cubic calcium metasilicate perovskite, at a pressure of 6 GPa
functional: N12
average volume per atom: 8.7 Å³/atom
experiment: CaSiO3 (P-1) at ambient pressure: volume = 13.36 Å³/atom (diffraction)

BaSr3SeTe3 (Amm2), +2% biaxial strain in the (010) plane
functional: DFT (LDA)
remark: doubtful
electron effective mass: 0.33 mₑ

tetragonal Ca-Au-In compound CaAu4In2 (I4/mmm)
functional: DFT-r2SCAN
average volume per atom: 20.8 Å³/atom

tetragonal Au2BrCl3Cs3I (I-4m2)
functional: DFT-r2SCAN
electron effective mass: 0.24 mₑ

K2SiBr6 (I4/m)
functional: DFT-PBEsol
incompressibility: 14 GPa

RuIrO4 (Pmn21), +2.4% biaxial strain in the (001) plane
functional: DFT-r2SCAN
average volume per atom: 10.7 Å³/atom

Sn2H4O2SSe (Pc)
functional: DFT-r2SCAN
direction-averaged hole mass mh (harmonic mean): 1.312 mₑ

orthorhombic O2Sb2Se (Immm)
functional: MACE-MPA-0 (machine-learned potential)
remark: without LO-TO splitting
highest phonon wavenumber at q = 0 (without LO–TO splitting): 266 cm-1

L12 Pt3Sn (Pm-3m), +3.6% [110]/[001] shear strain
functional: DFT (LDA)
mean density of states in a window of roughly ±0.2 eV centred on EF: 0.305 states/eV per atom
Fermi-surface average of vF: 3.086 10⁵ m/s
total energy per atom referenced to zero strain: 5.033 meV per atom
shear component of the stress tensor: 2.916 GPa

hexagonal molybdenum rhenium sulfide MoReS4 (P-6m2)
functional: vdW-DF-cx
remark: doubtful: the average over energy may be far from the value at the Fermi level itself, and can even change the other way
mean density of states in a window of roughly ±0.2 eV centred on EF: 0.566 states/eV per atom

cubic cesium potassium rhenium bromide CsKReBr6 (F-43m)
functional: DFT-r2SCAN
remark: not the ground state
net magnetization: 0.33 Bohr magnetons per atom

trigonal zinc sulphide (P3m1)
functional: PET-OMAD-S (machine-learned potential)
average volume per atom: 19.2 Å³/atom
experiment: ZnS (P63mc): volume = 19.81 Å³/atom (diffraction)

orthorhombic potassium calcium bismuth oxide KCa2BiO5 (Immm)
functional: DFT (LDA)
electron effective mass: 0.54 mₑ

trigonal ordered AlSe0.5S0.5 (P-3m1)
functional: r²SCAN+D3(BJ)
remark: without LO-TO splitting
highest phonon wavenumber at q = 0 (without LO–TO splitting): 483 cm-1

rhombohedral F6MoSb (R-3)
functional: HSE03
net magnetization: 0.38 Bohr magnetons per atom

PbCN2 (P63/mmc), on the lattice of SnCN2
functional: DFT-HSE06
computed minimum direct band gap: 2.906 eV

trigonal La-In-Ga compound La3In2Ga (P-3m1), +1.6% equibiaxial strain in (11-20), other strain components zero
functional: r²SCAN+rVV10
mean density of states in a window of roughly ±0.2 eV centred on EF: 0.468 states/eV per atom
total energy per atom referenced to zero strain: 6.043 meV per atom
average in-plane normal stress (+ tensile, − compressive): 1.978 GPa

trigonal Hg5MgSeTe5 (P3m1), -1.5% [1-100] uniaxial strain
functional: DFT-HSE06
computed Eg: 0.16 eV

monoclinic Ni-Co-Au-In compound Ni4Co2AuIn3 (Pm), biaxial ε∥ = +1.5%, (001) plane
functional: DFT-HSE06
remark: doubtful
total energy per atom referenced to zero strain: 3.014 meV per atom
average in-plane normal stress (+ tensile, − compressive): 1.945 GPa

orthorhombic Ba-Ag-Au-In compound Ba2AgAuIn (Imm2)
functional: DFT (LDA)
mean density of states in a window of roughly ±0.2 eV centred on EF: 0.680 states/eV per atom

ScBiS3 (R3c)
functional: DFT-PBEsol
electron effective mass: 0.70 mₑ

rhombohedral Fe-Co-Ni compound FeCoNi3 (R3m)
functional: DFT-PBEsol
ΔEf: 0.00 eV atom⁻¹

rhombohedral sodium cadmium iodide NaCdI3 (R-3), biaxial ε∥ = +1%, (0001) plane
functional: DFT-r2SCAN
electron effective mass: 0.32 mₑ

triclinic C6H4BrNO2 (P1), at a pressure of 2 GPa
functional: r²SCAN+D3(BJ)
a: 3.547 Å
unit-cell parameter b: 6.802 Å
unit-cell edge length c: 6.978 Å
crystallographic density Dx: 2.326 g cm⁻³
⟨dNN⟩: 1.216 Å
d_avg (Br site to first-shell neighbours): 1.872 Å